Q: What does rigid-ion Morse (force field) give for Ba2TiSnO6 [Pmm2] (-2.4% biaxial strain in the (100) plane) (remark: doubtful)?
A: The energy difference ΔE with respect to the unstrained lattice is 13.76 meV/atom and the mean in-plane stress σ∥ (positive = tensile) is -7.140 GPa.

Task: estimate the DFT-PBEsol result for MoWN2 [P-3m1] (sheared by +1.8% between the [0001] and [11-20] axes).
Answer: density of states within about 0.2 eV of the Fermi energy 0.432 states/eV per atom, ⟨vF⟩ 7.443 10⁵ m/s, energy difference ΔE with respect to the unstrained lattice 2.994 meV/atom and shearing stress 5.405 GPa

Task: estimate the SevenNet-0+D3(BJ) (machine-learned potential) result for ZrHfGe2O8 [I-4].
Answer: frequency of the lowest Γ-point optical mode (negative values denote imaginary frequencies) 131.4 cm⁻¹

Task: estimate the SCAN result for Sr2SnZrO6 [Fm-3m].
Answer: volume per atom 13.8 A^3/atom

Measurements on Ta (Im-3m) find a volume of 18.01 Å³/atom (diffraction).
Task: estimate the DFT-PBEsol result for tantalum [Im-3m].
Answer: volume per atom 17.7 A^3/atom

Task: estimate the PET-MAD-S 1.6 (machine-learned potential) result for In2Zr3Ba3N2 [P-4m2] (remark: without LO-TO splitting).
Answer: highest optical phonon frequency at Γ 598 cm⁻¹

Q: What does DFT-r2SCAN give for CuMgPCl [Pmm2] (at p = 1.5 GPa)?
A: The density of states within about 0.2 eV of the Fermi energy is 0.227 states/eV per atom and the ⟨vF⟩ is 4.946 10⁵ m/s.

When VTaO5 (Pnma) is measured, the volume is 16.19 Å³/atom (diffraction).
Task: estimate the PBE+U result for VTaO5 [Cmcm].
Answer: volume per atom 16.3 A^3/atom